Calculated properties

| Formula | Space group | System | measured | Theory | Remark | Result |
|---|---|---|---|---|---|---|
| La8Te | P-62m | neutral vacant lanthanum site (12-fold site), simulation box of 27 atoms | - | PBEsol | - | mean outward shift of the defect site's first shell of neighbours -0.067 Å; largest shift of a host atom 0.233 Å |
| BaTl2 | P63/mmc | - | - | PBEsol | - | lattice constant a 5.237 Å; lattice constant c 8.319 Å; density 9.177 g/cm³; mean distance to the nearest neighbour 3.234 Å; shortest distance between two atoms 3.114 Å |
| CuTe2Cl | P21/c | freestanding sheet, 1-layer | - | PBE+D3(BJ) | - | electron affinity 4.16 eV |
| Be2YTaSi2 | P-3m1 | (11-20) facet, 5.6-Å-thick slab | - | PBEsol | - | density of states within about 0.2 eV of the Fermi level 0.594 states/eV per atom |
| B2 ruthenium aluminide | Pm-3m | (110) facet, 4.2-Å-thick slab | - | PET-OMat-S (machine-learned potential) | - | surface energy 2.23 J/m2 |
| TaWGeSi3 | Amm2 | - | - | PET-OMat-S (machine-learned potential) | - | shear modulus (Hill average) 138.6 GPa; Young's modulus (Hill average) 332.3 GPa; Poisson's ratio (Hill average) 0.199; longitudinal speed of sound in a polycrystal 6.107 km/s; transverse speed of sound in a polycrystal 3.746 km/s; elastic Debye temperature 503.5 K |
| CuAu-ordered GaAlN2 | P-4m2 | P substituting for N, 1 in 16 | - | revPBE | - | calculated widest gap near the Fermi level 1.872 eV; calculated gap between filled and empty levels 1.872 eV |
| Zr2Fe | I4/mcm | (101) facet, 4.2-Å-thick slab | - | r2SCAN | - | density of states within about 0.2 eV of the Fermi level 1.166 states/eV per atom |
| B20 PtAl | P213 | - | - | PBE | - | volume 14.8 Å³/atom |
| alpha-titanium | - | - | volume = 17.66 Å³/atom (diffraction) | PBEsol | - | volume 16.7 Å³/atom |
| Sc7AlN8 | Cmmm | neutral aluminum on the scandium site (site 3 of 3), 32-atom simulation cell, with respect to the elemental phases | - | r2SCAN | doubtful: it includes the strain energy of another functional's geometry | formation energy 2.04 eV |
| BN | - | Si substituting for N in a sheet, 1 in 16 | - | MACE-MPA-0+D3(BJ) (machine-learned potential) | - | substitution energy 6.69 eV |
| niobium phosphide | I41md | (110) facet, 7.1-Å-thick slab | - | PW91 | doubtful: it includes the strain energy of another functional's geometry | surface energy 2.16 J/m2 |
| HfZr3C3N | R3m | neutral vacant carbon site (site 2 of 3), 32-atom simulation cell, with respect to the elemental phases | - | PET-OMat-S (machine-learned potential) | - | formation energy 1.66 eV |
| BaMg2P2 | P-3m1 | (11-20) facet, 13.2-Å-thick slab | - | PBE0@PBE | - | ionization potential 4.87 eV |
| Pb3SeTe2 | I4/mmm | - | - | LAK | doubtful: it includes the strain energy of another functional's geometry | formation energy -0.49 eV/atom |
| Ge3N2O3 | Cmcm | - | - | r²SCAN+rVV10 | doubtful | hole mass (harmonic mean over directions) 0.888 m_e |
| CoFe | Cmme | (110) facet, 9.1-Å-thick slab | bulk CoFe (phase not stated): band gap = 0 eV (metallic, no gap) | r2SCAN | - | calculated band gap 0.00 eV |
| PbSn4Se5 | I4/mmm | copper on the tin site (site 2 of 2), 25% Cu-doped | - | LDA | - | calculated gap between filled and empty levels 0.000 eV |
| Bi2BrI2Cl3 | - | freestanding sheet | - | PBEsol | - | energy of mixing from Bi2BrI5 and Bi2BrCl5 as such sheets 5.577 meV/atom |
| Hf3TiO8 | P-43m | neutral vacant oxygen site (3-fold site), 24-atom simulation cell, with respect to the elemental phases | - | MACE-MPA-0 (machine-learned potential) | - | formation energy 5.09 eV |
| Hf2ZrCN2 | I4mm | (110) surface, 6.8 Å film | - | SevenNet-0 (machine-learned potential) | - | surface energy 1.42 J/m2 |
| IrAl5Cu | P-6m2 | - | - | PW91 | - | density of states within about 0.4 eV of the Fermi level 0.403 states/eV per atom |
| In3AsSb2 | Imm2 | (010) surface, 13.8 Å film | - | PBE0+D3(BJ) | - | calculated band gap 1.38 eV |